DFT results

DFT-PBE run on γ-copper iodide finished: calculated band gap = 1.28 eV [observed: band gap = 3.06 eV (sphalerite, 298 K)]
HSE06@PBE run on GaAl2Sb2As [Imm2] finished: calculated band gap = 1.09 eV
DFT-HSE06 run on InGa3Te4 [P3m1] finished: calculated band gap = 0.81 eV
DFT-HSE06 run on ordered Mg0.5Cd0.5I1.25Cl0.75, isolated sheet, +1% biaxial strain in its plane finished: calculated band gap = 3.27 eV
WC run on ScNbAs2Cl2 [P-6m2] finished: calculated band gap = 0.00 eV
DFT-PBE run on Sb2SeTe2, isolated sheet, +3% uniaxial strain along a shortest lattice vector, other dimensions held finished: calculated band gap = 0.43 eV
DFT-r2SCAN run on RuFeTe2Se2 [P2/m] (remark: doubtful) finished: calculated band gap = 0.16 eV
GW (G0W0@PBE) run on wurtzite cadmium telluride [P63mc] finished: calculated band gap = 1.49 eV [observed: CdTe (P63mc): band gap = 1.47 eV (film, UV-Vis absorption)]
HSE06@PBE run on PbCdTe2 [R3m] finished: calculated band gap = 0.95 eV
DFT-PBEsol run on Li2Mg4CoAu [R-3m] finished: calculated band gap = 0.00 eV
HSE06@PBE run on potassium arsenite [R-3m] finished: calculated band gap = 1.51 eV
DFT-PBE run on ScTaO4 [P-4m2], on the lattice of AlTaO4 finished: calculated band gap = 2.72 eV
DFT-PBE run on SrCo2O3 [Cmmm], +1.6% biaxial strain in the (010) plane finished: calculated band gap = 0.00 eV
DFT-PBEsol run on ordered AlP0.25As0.5Sb0.25 [P3m1], on the lattice of Ga4PAs2Sb finished: calculated band gap = 0.52 eV
GFN1-xTB (tight binding) run on TaSi4C3Ge2 [P3m1], at 1 GPa finished: calculated band gap = 0.00 eV
HSE06@PBE run on Ba2PbSnF8 [P4mm] finished: calculated band gap = 4.30 eV
DFT (LDA) run on Ba2ZnN2 [I4/mmm], -3% biaxial strain in the (100) plane (remark: doubtful: the gap is so narrow that the bands may be crossed or inverted) finished: calculated band gap = 0.08 eV
DFT-HSE06 run on cubic SrF2 [Fm-3m], at 8 GPa finished: calculated band gap = 9.41 eV
GFN1-xTB (tight binding) run on AlB3As4 [Pmm2] (remark: doubtful: it relaxed to a cell whose proportions differ from the given one's by over 8%) finished: calculated band gap = 0.00 eV
DFT (LDA) run on Ta2SbAsO10 [Pm], at 10 GPa finished: calculated band gap = 0.00 eV
DFT-PBEsol run on ordered Ge0.5Si0.5O2 [C2], -3% biaxial strain in the (001) plane, other dimensions held finished: calculated band gap = 4.32 eV
DFT-HSE06 run on In2AlP3 [P3m1], +1.6% uniaxial strain along [0001], other dimensions held finished: calculated band gap = 1.75 eV
HSE06@PBE run on BaCaZr2O6 [P4/mmm] finished: calculated band gap = 5.07 eV
DFT-PBE run on BaLa3Sb3S [P-6m2], at 6 GPa finished: calculated band gap = 0.34 eV